DFT results

Task: estimate the r2SCAN+rVV10 result for As₂KRu₂ [I4/mmm].
Answer: cell volume per atom 21.0 Å^3/atom

Q: What does PBE give for Cs2MgTiS4 [Fddd]?
A: The cell volume per atom is 34.3 Å^3/atom.

Q: What does r2SCAN give for SrCaMn2P4 [Amm2]?
A: The cell volume per atom is 20.5 Å^3/atom.

Q: What does r2SCAN+rVV10 give for Au₂KNaO₄ [C2/m]?
A: The cell volume per atom is 14.5 Å^3/atom.

Q: What does HSE06 give for AuNaO₂Zn [P4/nmm]?
A: The cell volume per atom is 17.2 Å^3/atom.

Task: estimate the r2SCANh result for magnesium silicon nitride (MgSiN₂) [Pmc2₁].
Answer: cell volume per atom 10.5 Å^3/atom

Task: estimate the r2SCAN result for FeHfIr₂ [P4/mmm] (no spin).
Answer: cell volume per atom 14.5 Å^3/atom

Q: What does r2SCAN give for Ho₅In₃ [I4/mcm]?
A: The cell volume per atom is 27.5 Å^3/atom.

Q: What does r2SCAN give for CaCdB2O5 [Pc]?
A: The cell volume per atom is 11.5 Å^3/atom.

Q: What does r2SCAN+rVV10 give for Ba₂BeF₂Se₂ [Ibam]?
A: The cell volume per atom is 22.0 Å^3/atom.

Q: What does r2SCAN give for BBr₁₀K₃Zr [R3c]?
A: The cell volume per atom is 36.9 Å^3/atom.

Task: estimate the r2SCAN result for Ge₆Rh₇Y₄ [Im3̄m].
Answer: cell volume per atom 17.2 Å^3/atom

Task: estimate the PBE result for BrRhTe [F4̄3m].
Answer: cell volume per atom 28.2 Å^3/atom

Task: estimate the r2SCAN result for Ga₄Hf₃Mo₂ [P6₃/mcm].
Answer: cell volume per atom 16.9 Å^3/atom

Q: What does r2SCAN give for Cr₃Ir [P6₃/mmc] (no spin)?
A: The cell volume per atom is 12.2 Å^3/atom.
Experimentally, Cr3Ir (Pm-3n) has a volume of 12.85 Å³/atom (diffraction).

Q: What does r2SCAN+rVV10 give for PbFCl-type calcium bromide fluoride?
A: The cell volume per atom is 19.8 Å^3/atom.

Q: What does HSE06 give for AuCdCsS₂ [Cmme]?
A: The cell volume per atom is 29.6 Å^3/atom.
As measured, it has a volume of 27.93 Å³/atom (diffraction).

Q: What does r2SCAN give for Na4CuMn5O10 [P-1]?
A: The cell volume per atom is 10.6 Å^3/atom.

Q: What does r2SCANh give for GaLi₃P₂ [Cmce]?
A: The cell volume per atom is 16.3 Å^3/atom.

Task: estimate the PBE result for Be₂Pt [I4/mmm].
Answer: cell volume per atom 10.6 Å^3/atom

Task: estimate the r2SCAN+U result for RuV2O6 [P42/mnm].
Answer: cell volume per atom 10.1 Å^3/atom

Task: estimate the r2SCAN+rVV10 result for Cs2TiS4 [Cmcm].
Answer: cell volume per atom 28.7 Å^3/atom

Task: estimate the PBEsol result for O₅ReSb₂ [C2].
Answer: cell volume per atom 13.7 Å^3/atom

Task: estimate the HSEsol result for NaGaTe2 [I-42d].
Answer: cell volume per atom 33.0 Å^3/atom